Crystal; Space group; System; Theory; Remark; Formation energy per atom [eV per atom]; measured
PtRuNi2Si4; Pm; -; PET-OMat-S (machine-learned potential); -; -0.55; -
Al3Ga3Sb2As4; Pc; 2 + 2 superlattice; DFT (PBE); -; -0.30; -
trigonal Ga3AsSb2; P3m1; -; r2SCAN meta-GGA; -; -0.27; -
CrFe; P4/nmm; 2 + 2 superlattice; SevenNet-0 (machine-learned potential); not the ground state; -0.06; -
MoTe2; -; nanosheet; rev-vdW-DF2; -; -0.17; -
CoCu; P-3m1; -; DFT-LDA; doubtful: it includes the strain energy of another functional's geometry; 0.10; -
rhombohedral GaAlCO; R3m; 1/1 superlattice; MACE-MPA-0 (machine-learned potential); -; -0.96; -
tetragonal PbSnGeSi; P-4m2; 2/2 superlattice; SCAN; doubtful: it includes the strain energy of another functional's geometry; 0.24; -
HfCrN2; P-3m1; -; DFT (PBE); -; -0.87; -
orthorhombic TaYSi2; Pmc21; -; DFT (PBE); doubtful: it includes the strain energy of another functional's geometry; -0.53; -
orthorhombic ZrSc2As2S2; Pmmm; -; DFT (PBE); -; -1.36; -
vacancy-ordered double perovskite Cs2SnCl6; Fm-3m; -; DFT (PBEsol); -; -1.59; -
TiZrN2; P-6m2; -; DFT (PBEsol); -; -1.81; -
trigonal CdGeN2; P3m1; -; PET-MAD-S 1.6 (machine-learned potential); -; 0.20; -
triclinic BiPd4As2PBr4; P1; 2/2 superlattice; DFT (PBE); -; -0.20; -
tetragonal Co2FeAl; P4/mmm; -; DFT-LDA; doubtful: it includes the strain energy of another functional's geometry; -0.31; Co2FeAl (alloy, Pm-3m): formation enthalpy = -90 kJ/mol (298 K, high-temperature direct synthesis calorimetry)